ordered Sc₀.₅Al₀.₅N (R3̄m, #166) by PBE => static ε_r 33.7
sulvanite-type NbCu₃Te₄ by PBEsol => static ε_r 11.1
TiSi₅C₆ (P3m1, #156) by PBE => static ε_r 13.4
Ag2H6SeSO10 (P1) by r²SCAN => static ε_r 6.5
Na₃PS₄ (sodium thiophosphate) (I4̄3m, #217), ε_[111] = +4.5%, uniaxial by PBEsol => static ε_r 11.3
MgO (Fm-3m), at 20 GPa by PBEsol => static ε_r 7.7; vs observed: MgO (Fm-3m) at ambient pressure: static permittivity 9.6 (298 K)
ordered Ga₀.₅Al₀.₅N (P3m1, #156), +1.6% equibiaxial strain in (0001) by PBEsol => static ε_r 9.8
ordered In₀.₅Al₀.₅As (Pmn2₁, #31), in the GaAlAs₂ lattice by PBE (remark: doubtful) => static ε_r 12.8
Ga₆P₅As (P3m1, #156), [0001], [11̄00] shear strain component = +4.5% by PBEsol (remark: doubtful) => static ε_r 12.7
alpha-lithium nitride, +1% equibiaxial strain in (0001) by PBEsol (remark: doubtful) => static ε_r 11.3; vs observed: unstrained Li3N (P6/mmm): static permittivity 10.5 (in the basal plane, infrared reflectivity)
fluorite calcium fluoride by PBEsol => static ε_r 8.0; vs observed: static permittivity 6.81 (fluorite, at 1 MHz)
ScInN2 (R-3m), at 2 GPa by PBE => static ε_r 46.5
TiSiC₂ (R3m, #160), +2% equibiaxial strain in (0001) by PBEsol => static ε_r 19.9
Ba₂F₂ClI (P4mm, #99), ε_[110] = +1%, uniaxial by PBEsol => static ε_r 9.3
TiSi3O8 (Cmmm) by PBEsol => static ε_r 22.7
GaCu₂ScO₄ (P3̄m1, #164), ε_[0001] = -0.8%, uniaxial by PBEsol => static ε_r 11.9